{"compound": "CdTeMoO6", "space_group": "P-421m", "system": "-1.2% biaxial strain in the (001) plane", "experiment": "unstrained CdTeMoO6 (tetragonal, P-421m): band gap 3.59 eV", "method": "rev-vdW-DF2", "theoretical Eg [eV]": 2.97}
{"compound": "ZrSe2", "space_group": "P42/nmc", "experiment": "ZrSe2 (P-3m1): band gap 1.18 eV", "method": "DFT-r2SCAN", "theoretical Eg [eV]": 0.72}